Calculated properties

Q: What does r2SCAN meta-GGA give for Cu1 Fe1 O4 Sr2 [C2/m]?
A: The net magnetic moment is 0.00 μB per atom.

In the lab, unstrained O4 Pb3 (P42/mbc) shows a volume of 18.20 Å³/atom (293 K, diffraction).
Task: estimate the PET-OMat-S (machine-learned potential) result for O4 Pb3 [P4$_2$/mbc] (-3.6% uniaxial strain along [110]).
Answer: volume 19.3 Å³ per atom